{"compound": "HfTiS2Se2", "system": "sheet, +1.5% uniaxial strain along a shortest lattice vector, other dimensions held", "method": "DFT (r2SCAN)", "ionization potential [eV]": 5.93}
{"compound": "ordered Mg₂Ge₀.₅Si₀.₅O₄", "space_group": "P3m1, no. 156", "method": "DFT (PBE)", "electron effective mass [m0]": 0.42}
{"compound": "AuSe", "space_group": "Fm-3m", "method": "DFT (PBE)", "DOS within ~0.2 eV of E_F [states/eV per atom]": 0.469}
{"compound": "CoPdSi2", "space_group": "P21", "system": "-1.2% uniaxial strain along [100]", "method": "DFT (PBEsol)", "DOS within ~0.2 eV of E_F [states/eV per atom]": 0.423, "elastic strain energy [meV atom⁻¹]": 0.866, "uniaxial stress σ (positive in tension) [GPa]": -1.901}
{"compound": "Ba2PbBi2", "space_group": "Cmc21", "method": "PBE0@PBE", "remark": "doubtful: the step to a band edge, which was taken from another method's bands, may not hold here", "calculated direct band gap [eV]": 1.044}
{"compound": "ordered Ge₀.₂Si₀.₈C", "space_group": "Cm, no. 8", "system": "at a pressure of 4 GPa", "method": "PET-OMat-S (machine-learned potential)", "average volume per atom [Å^3/atom]": 10.6}
{"compound": "Mg₄ZnCdO₆", "space_group": "Pm, no. 6", "method": "mBJ", "electron effective mass [m0]": 0.39}
{"compound": "Cr3GaP", "space_group": "P-421m", "method": "PET-OMat-S (machine-learned potential)", "softest optical mode frequency at q = 0 (negative if unstable) [cm^-1]": -75.98}
{"compound": "ordered Si₀.₅Ge₀.₃₇₅Sn₀.₁₂₅", "space_group": "Pm, no. 6", "system": "-1% biaxial strain parallel to (001)", "method": "DFT (PBEsol)", "average volume per atom [Å^3/atom]": 22.2}
{"compound": "copper antimony ditelluride", "space_group": "R3m, no. 160", "method": "DFT (PBE)", "average volume per atom [Å^3/atom]": 32.7}
{"compound": "GeSi2C2Sn", "space_group": "P3m1", "method": "PET-OMat-S (machine-learned potential)", "average volume per atom [Å^3/atom]": 15.8}
{"compound": "ordered Ca₀.₅Sr₀.₅TiO₃", "space_group": "P4/mmm, no. 123", "method": "AM05", "remark": "doubtful: it includes the strain energy of another functional's geometry", "formation energy [eV per atom]": -3.11}
{"compound": "Sr₂TiSnO₆", "space_group": "P4/mmm, no. 123", "method": "PW91", "calculated direct band gap [eV]": 2.310}
{"compound": "VSn2S6", "system": "sheet, -1% biaxial strain in its plane", "method": "PET-OMat-S (machine-learned potential)", "elastic strain energy [meV atom⁻¹]": 1.973, "mean normal membrane stress (tension positive) [N/m]": -0.862}
{"compound": "rock-salt ScN", "space_group": "Fm-3m", "system": "+3% biaxial strain in the (001) plane", "method": "DFT (PBEsol)", "DOS within ~0.2 eV of E_F [states/eV per atom]": 0.027, "elastic strain energy [meV atom⁻¹]": 26.30, "⟨σ_∥⟩ (tension positive) [GPa]": 11.89}
{"compound": "Ca3CSe", "space_group": "Pm-3m", "method": "PET-OMat-S (machine-learned potential)", "average volume per atom [Å^3/atom]": 24.3}
{"compound": "CdZnPF", "space_group": "P-6m2, no. 187", "method": "DFT (LDA)", "formation energy [eV per atom]": -0.92}
{"compound": "HfZrN2", "space_group": "P4/mmm", "method": "DFT (r2SCAN)", "DOS within ~0.2 eV of E_F [states/eV per atom]": 0.304, "mean carrier speed at the Fermi energy [10⁵ m/s]": 10.30}
{"compound": "Ba₃Hf₃Al₂", "space_group": "P-4m2, no. 115", "system": "at a pressure of 3 GPa", "method": "SCAN", "DOS within ~0.2 eV of E_F [states/eV per atom]": 1.118}
{"compound": "beta′-AgZn", "system": "+2% biaxial strain parallel to (001)", "method": "MS2", "calculated E_g [eV]": 0.00, "observed": "unstrained AgZn (phase not stated): band gap 0 eV (metallic, no gap)"}
{"compound": "Ba4MgZnAs4", "space_group": "I222", "system": "-2.25% biaxial strain in the (001) plane, other dimensions held", "method": "DFT (PBE)", "remark": "doubtful", "harmonic mean of the directional hole effective masses [m0]": 0.477}
{"compound": "NaInF₄", "space_group": "R-3m, no. 166", "method": "DFT (LDA)", "bulk modulus K [GPa]": 77}
{"compound": "rutile iridium(IV) oxide", "system": "-0.75% biaxial strain parallel to (001)", "method": "DFT (PBEsol)", "remark": "without LO-TO splitting", "highest Γ-point phonon frequency [cm^-1]": 774, "observed": "unstrained IrO2 (rutile, P42/mnm): highest zone-centre phonon 752 cm⁻¹ (A1g, highest of Raman-active modes only, Raman scattering)"}
{"compound": "Hg3S2Se", "space_group": "P31m", "method": "DFT (LDA)", "remark": "doubtful: it includes the strain energy of another functional's geometry", "formation energy [eV per atom]": -0.24}
{"compound": "WNbAlN₃", "space_group": "P-6, no. 174", "method": "DFT (PBE)", "calculated E_g [eV]": 0.00}
{"compound": "KScIrO4", "space_group": "I4mm", "method": "DFT (r2SCAN)", "remark": "doubtful: it includes the strain energy of another functional's geometry", "formation energy [eV per atom]": -1.79}
{"compound": "TiRuIrAl", "space_group": "P4mm, no. 99", "system": "+1.5% axial strain in the [001] direction", "method": "PET-MAD-S 1.6 (machine-learned potential)", "remark": "without LO-TO splitting", "highest Γ-point phonon frequency [cm^-1]": 410}
{"compound": "ordered Ta₀.₅Nb₀.₅C", "space_group": "C2/m, no. 12", "method": "DFT (PBEsol)", "DOS within ~0.4 eV of E_F [states/eV per atom]": 0.338}
{"compound": "tetrabromogermane", "space_group": "P-43m, no. 215", "method": "SevenNet-0+D3(BJ) (machine-learned potential)", "average volume per atom [Å^3/atom]": 37.5, "observed": "GeBr4 (P21/c): volume 34.68 Å³/atom (93 K, diffraction)"}
{"compound": "Pb₃HfNb₂O₉", "space_group": "Cmmm, no. 65", "system": "-3% biaxial strain parallel to (001)", "method": "MACE-MPA-0 (machine-learned potential)", "average volume per atom [Å^3/atom]": 13.6}
{"compound": "PbSiGe₂", "space_group": "P-4m2, no. 115", "system": "uniaxially strained by +2.4% along [100], zero transverse strain", "method": "DFT (PBEsol)", "remark": "doubtful", "DOS within ~0.2 eV of E_F [states/eV per atom]": 0.105}
{"compound": "HfZrCN", "space_group": "P2₁/m, no. 11", "system": "applied [100]–[010] shear of +2.25%", "method": "MACE-MPA-0 (machine-learned potential)", "elastic strain energy [meV atom⁻¹]": 3.426, "shear stress τ [GPa]": 3.959}